Calculations on tetragonal Ag4InSbSn2 (I4/mmm) with PBEsol yield a formation enthalpy of 0.15 eV atom⁻¹. Calculations on wurtzite cadmium oxide with r2SCAN (remark: without LO-TO splitting) yield a highest Γ-point phonon frequency of 439 cm-1. In experiments on CdO (rocksalt, Fm-3m), the highest zone-centre phonon is 262 cm⁻¹ (infrared measurements). With PBEsol, we obtain for orthorhombic AgS2Te (Pmn21) (ε_biax = -1% in the (010) plane) a total energy per atom referenced to zero strain of 0.838 meV/atom and a half-trace of the in-plane stress tensor (compression negative) of -0.592 GPa. Calculations on hexagonal silicon pyrophosphate (P63/m) with PBEsol yield a hole conductivity effective mass (directional harmonic mean) of 1.853 mₑ.